formula  symmetry  case  theory  remark  result  experiment
intermetallic PdPt$_{3}$(213) surface  I4/mmm  -  r2SCAN  -  surface energy σ 1.83 J/m2  -
bismuth chloride (BiCl$_{3}$)  R3m  -  r2SCAN+rVV10  -  E$_{form}$ -1.17 eV/atom  BiCl3 (phase not stated): formation enthalpy = -379.3 kJ/mol (298 K)
TiNiTeO6  P-31c, No. 163  -  r2SCAN+U  -  density ρ 5.56 g/cm^3; E$_{hull}$ (compound itself excluded from the hull) 56 meV/atom  -
ZrAuIn  P-62c  -  r2SCAN  -  net magnetization 0.00 μ_B/atom  -
lanthanum nickel hydride LaNi$_{2}$H$_{6}$  P6/mmm  -  derived from the RPA on the volume (on r2SCAN's orbitals)  -  density calculated in the random-phase approximation 5.934 g/cm^3  -
ordered Sn$_{0.25}$Ge$_{0.75}$Te  Pm-3m  -  r2SCAN+rVV10  -  volume 27.6 Å³ per atom  -
barium trisulfide (BaS$_{3}$)  P-42$_{1}$m  -  derived from diffusion Monte Carlo on cohesion (with LDA's fixed nodes) and from the RPA on formation and cohesion (on r2SCAN's orbitals)  -  amount by which the random phase approximation underestimates the cohesive energy 0.18 eV/atom  -
trirutile copper(II) tantalate  -  -  r2SCAN  -  volume 11.3 Å³ per atom  -
iridium monoboride (IrB)  P-6m2  -  r2SCAN  -  volume 10.8 Å³ per atom  -
Ni2Mo3O8  P63mc  -  r2SCAN+U  not an altermagnet  transport spin polarization for the optimal current direction 0.00 %; largest altermagnetic band splitting 0.00 eV; avg. altermagnetic splitting ΔE$_{avg}$ 0.000 eV  -
V2Mo2O11  R-3m  -  a test of r2SCAN+U's magnetic order (no splitting calculated)  not an altermagnet  average altermagnetic splitting ⟨ΔE⟩ from HSE06 0.000 eV  -
lanthanum gadolinium oxide La$_{3}$GdO  Pm-3m  (221) slab  r2SCAN  -  surface energy σ 0.89 J/m2  -
Fe8Ir  I4/mmm  (310) surface  r2SCAN  -  surface energy σ 2.56 J/m2  -
intermetallic FeNiPt$_{2}$  P4/mmm  -  r2SCAN  -  largest atomic magnetic moment 3.49 μ_B; saturation magnetic polarisation J$_{s}$ 1.11 T; absolute DOS spin polarization at E$_{F}$ 52 %; energetic preference for ferromagnetism over the lowest-lying alternative ordering 36 meV per magnetic atom  -
cubic zirconium nitride  -  -  PBEsol  -  net magnetization 0.00 μ_B/atom  -
lithium strontium tin telluride Li$_{2}$SrSnTe$_{4}$  I-42m  -  r2SCAN+rVV10  -  E$_{form}$ -1.00 eV/atom  -
titanium germanide Ti$_{2}$Ge$_{3}$  Cmce  -  r2SCAN  -  density ρ 6.21 g/cm^3; E$_{hull}$ (compound itself excluded from the hull) 124 meV/atom; cohesive energy 4.61 eV/atom; total DOS at the Fermi energy 0.43 per eV per atom  -
Al2TeS2  Cc  (010) surface  r2SCAN  -  ionization potential 5.81 eV  -
cementite (Fe3C)  Pnma  (010) surface  r2SCAN  -  surface energy σ 2.14 J/m2  -
dysprosium aluminum silicide Dy$_{2}$Al$_{3}$Si$_{2}$  C2/m  -  linear response in r2SCAN  -  r2SCAN electron-phonon coupling strength 0.28  -
antiperovskite Co$_{3}$SnC(310) surface  -  -  r2SCAN  -  surface energy σ 1.62 J/m2  -
IrSbTe  P213  -  a photovoltaic cell's simulation (drift-diffusion, with HSE06's gap and AMSET on r2SCAN's bands)  -  η$_{cell}$ under lamp irradiation 9.4 %; FF under lamp light 63 %; I$_{sc}$ per watt of incident lamp light 423 mA/W; open-circuit voltage under lamp illumination 0.35 V  -
vanadium oxide V$_{5}$O$_{9}$  P1  -  r2SCAN+U  -  volume 10.1 Å³ per atom  V5O9 (P-1): volume = 10.00 Å³/atom (diffraction)
lithium strontium antimonide LiSrSb  Pnma  -  r2SCAN+rVV10  -  volume 27.1 Å³ per atom  volume = 27.29 Å³/atom (diffraction)
Ti$_{8}$C$_{3}$N$_{2}$  C2/m  -  r2SCAN  -  density ρ 4.74 g/cm^3; E$_{hull}$ (compound itself excluded from the hull) 17 meV/atom; cohesive energy 6.55 eV/atom; total DOS at the Fermi energy 0.44 per eV per atom  -
intermetallic Sr$_{4}$Ac  R-3m  -  r2SCAN  -  net magnetization 0.00 μ_B/atom  -
Rb$_{3}$BP$_{2}$  C2/c  -  r2SCAN  -  E$_{form}$ -0.54 eV/atom  -
NaIO3  R3m  -  HSE06  -  calculated band gap E$_{g}$ 3.47 eV  -
LaBi$_{2}$O$_{4}$Br(001) surface  P4/mmm  -  r2SCAN  -  surface energy σ 0.35 J/m2  -
KSi$_{2}$N$_{3}$  Cmc2$_{1}$  -  AFQMC on cohesion (with the RPA's size correction)  -  AFQMC atomization energy per atom 5.27 eV/atom; ratio of the correlation contribution to the total cohesive energy 40.6 %  -
yttrium iridium oxide Y$_{2}$IrO$_{6}$  P2$_{1}$2$_{1}$2$_{1}$  -  r2SCAN  -  net magnetization 0.00 μ_B/atom  -
iron gallium silicide Fe$_{3}$Ga$_{2}$Si$_{4}$  Cmcm  -  r2SCAN  -  density ρ 6.31 g/cm^3; E$_{hull}$ (compound itself excluded from the hull) 90 meV/atom; cohesive energy 4.40 eV/atom; total DOS at the Fermi energy 0.20 per eV per atom  -